Compound; Space group; Case; Functional; Remark; Result; experiment
LiNbO3-type O3SnZn; -; -; HSE; -; "lattice constant a 5.274 Å; lattice constant c 14.04 Å; density 6.836 g/cm³; mean distance to the nearest neighbour 2.012 Å; shortest distance from O to its first shell of neighbours 2.005 Å; longest distance from O to its first shell of neighbours 2.333 Å"; a = 5.262, c = 14.003 Å (powder)
NbS2Se2W; Pm, #6; -; r2SCAN+D3(BJ); -; "lattice constant a 5.733 Å; lattice constant b 3.306 Å; lattice constant c 12.64 Å; density 6.915 g/cm³; mean distance to the nearest neighbour 2.472 Å; β of the conventional cell 90.53 °"; -
PtS6Se2Sn3; P3m1, #156; -; r2SCAN+D3(BJ); -; "lattice constant a 3.669 Å; lattice constant c 23.48 Å; density 5.470 g/cm³; mean distance to the nearest neighbour 2.549 Å"; -
Al4GaAs5; I-4; -; r²SCAN; -; "lattice constant a 8.974 Å; lattice constant c 5.676 Å; density 4.012 g/cm³; mean distance to the nearest neighbour 2.457 Å"; -
Bi2O6Ru; C2/m, #12; +1.6% biaxial strain in the (100) plane; r²SCAN; -; "lattice constant a 15.64 Å; lattice constant b 3.846 Å; lattice constant c 8.185 Å; density 8.499 g/cm³; mean distance to the nearest neighbour 2.055 Å; shortest distance from Bi to its first shell of neighbours 2.314 Å"; -
As4Sc5Se; Immm, #71; -; r²SCAN; -; "lattice constant a 3.876 Å; lattice constant b 5.473 Å; lattice constant c 19.39 Å; density 4.873 g/cm³; mean distance to the nearest neighbour 2.711 Å"; -
Zr3Ti3GaBi2; P-62m; +0.8% biaxial strain in the (0001) plane; r²SCAN; -; "lattice constant a 7.405 Å; lattice constant c 3.969 Å; density 7.972 g/cm³; mean distance to the nearest neighbour 2.768 Å; shortest distance from Bi to its first shell of neighbours 2.945 Å; longest distance from Bi to its first shell of neighbours 3.031 Å"; -
C2GeSc3; P6_3/mmc, #194; -0.75% biaxial strain in the (11-20) plane; GGA-PBEsol; -; "lattice constant a 3.244 Å; lattice constant c 19.60 Å; density 4.273 g/cm³; mean distance to the nearest neighbour 2.362 Å; shortest distance from Ge to its first shell of neighbours 2.984 Å; longest distance from Ge to its first shell of neighbours 3.282 Å"; -
Au7V5; C2/m, #12; -; r²SCAN; -; "lattice constant a 8.993 Å; lattice constant b 3.956 Å; lattice constant c 11.57 Å; density 13.87 g/cm³; mean distance to the nearest neighbour 2.787 Å; β of the conventional cell 108.1 °"; -
TaTi3P4; C2; at 4 GPa; r²SCAN; -; "lattice constant a 4.645 Å; lattice constant b 11.29 Å; lattice constant c 4.644 Å; density 6.113 g/cm³; mean distance to the nearest neighbour 2.476 Å; shortest distance from P to its first shell of neighbours 2.474 Å"; -
Ag3Ba2Sn3SrY3; Imm2, #44; -1% biaxial strain in the (100) plane; r²SCAN; -; "lattice constant a 5.553 Å; lattice constant b 16.40 Å; lattice constant c 7.701 Å; density 6.197 g/cm³; mean distance to the nearest neighbour 3.281 Å; shortest distance from Sr to its first shell of neighbours 3.231 Å"; -
Ag3Co3CuRh; P-4m2, #115; -2.25% biaxial strain in the (110) plane; GGA-PBEsol; -; "lattice constant a 3.837 Å; lattice constant c 7.101 Å; density 10.60 g/cm³; mean distance to the nearest neighbour 2.556 Å; shortest distance from Rh to its first shell of neighbours 2.647 Å; longest distance from Rh to its first shell of neighbours 2.778 Å"; -
Ge2Mn2Yb; I4/mmm, #139; -1.6% biaxial strain in the (001) plane; r²SCAN; not the ground state; "lattice constant a 4.085 Å; lattice constant c 10.97 Å; density 7.766 g/cm³; mean distance to the nearest neighbour 2.647 Å; shortest distance from Yb to its first shell of neighbours 3.151 Å; longest distance from Yb to its first shell of neighbours 3.420 Å"; unstrained Ge2Mn2Yb (I4/mmm): a = 4.043, c = 10.941 Å (diffraction)
MnSb2Sc3Zr3; P-62m, #189; -; GGA-PBEsol; -; "lattice constant a 7.699 Å; lattice constant c 3.702 Å; density 6.179 g/cm³; mean distance to the nearest neighbour 2.824 Å; shortest distance from Mn to its first shell of neighbours 2.600 Å; longest distance from Mn to its first shell of neighbours 2.600 Å"; -
AgAlS2; Pna2_1, #33; -1.5% uniaxial strain along [001]; HSE; -; "lattice constant a 6.656 Å; lattice constant b 8.076 Å; lattice constant c 6.362 Å; density 3.865 g/cm³; mean distance to the nearest neighbour 2.327 Å; shortest distance from Ag to its first shell of neighbours 2.555 Å"; unstrained AgAlS2 (chalcopyrite, I-42d): density 3.94 g/cm³
MnRhAsO; Pmmn; spins parallel; GGA-PBEsol; -; "lattice constant a 3.915 Å; lattice constant b 3.915 Å; lattice constant c 8.869 Å; density 6.077 g/cm³; mean distance to the nearest neighbour 2.205 Å"; -
C4H4GaI3N2; P-1, #2; -1.6% biaxial strain in the (001) plane; r2SCAN+D3(BJ); -; "lattice constant a 7.082 Å; lattice constant b 9.215 Å; lattice constant c 9.511 Å; density 3.291 g/cm³; mean distance to the nearest neighbour 1.494 Å; shortest distance from H to its first shell of neighbours 1.082 Å"; C4H4GaI3N2 (P-1): a = 7.149, b = 9.399, c = 9.517 Å (single crystal, 123 K, single-crystal X-ray diffraction, on the paper's own axes)
Al2AsBP2; P3m1, #156; -; r²SCAN; -; "lattice constant a 3.694 Å; lattice constant c 18.58 Å; density 3.050 g/cm³; mean distance to the nearest neighbour 2.192 Å"; -
D0a Ni3Ta; -; -1% uniaxial strain along [100]; r²SCAN; -; "lattice constant a 4.169 Å; lattice constant b 5.073 Å; lattice constant c 4.526 Å; density 12.39 g/cm³; mean distance to the nearest neighbour 2.510 Å; shortest distance from Ni to its first shell of neighbours 2.499 Å"; Ni3Ta (Pmmn): a = 4.25, b = 5.114, c = 4.542 Å (diffraction, on the paper's own axes)
HfN4TiV2; Pmm2, #25; -0.8% uniaxial strain along [001]; r²SCAN; -; "lattice constant a 3.034 Å; lattice constant b 4.280 Å; lattice constant c 5.958 Å; density 8.247 g/cm³; mean distance to the nearest neighbour 2.080 Å; shortest distance from Ti to its first shell of neighbours 2.054 Å"; -
Br5Cs2HfI; I4mm, #107; +1% biaxial strain in the (110) plane; HSE; -; "lattice constant a 7.993 Å; lattice constant c 11.40 Å; density 4.427 g/cm³; mean distance to the nearest neighbour 2.942 Å; shortest distance from Cs to its first shell of neighbours 3.997 Å; longest distance from Cs to its first shell of neighbours 4.045 Å"; -
CuSn2Te3; Immm, #71; +2.4% uniaxial strain along [100]; r²SCAN; -; "lattice constant a 4.327 Å; lattice constant b 6.137 Å; lattice constant c 12.62 Å; density 6.777 g/cm³; mean distance to the nearest neighbour 2.961 Å; shortest distance from Sn to its first shell of neighbours 3.080 Å"; -
C14H14I6Sn; Cc, #9; -; r²SCAN; -; "lattice constant a 13.05 Å; lattice constant b 12.70 Å; lattice constant c 14.77 Å; density 2.892 g/cm³; mean distance to the nearest neighbour 1.446 Å; β of the conventional cell 94.34 °"; a = 13.016, c = 14.512 Å (300 K, powder diffraction, on the paper's own axes)
O6RuTaTi; P4_2nm, #102; -1% biaxial strain in the (001) plane; r²SCAN; -; "lattice constant a 4.676 Å; lattice constant c 9.005 Å; density 7.184 g/cm³; mean distance to the nearest neighbour 1.965 Å; shortest distance from Ta to its first shell of neighbours 1.966 Å; longest distance from Ta to its first shell of neighbours 2.016 Å"; -